DFT results

With HSE06, we obtain for SnGeSe2 (P2_1/c) a calculated direct gap E_g^dir of 1.41 eV.
With r²SCAN+rVV10, we obtain for Sc2Sb (P4/nmm) an atomic volume of 23.0 Å3/atom. In experiments on it, the volume is 23.09 Å³/atom (293 K, diffraction).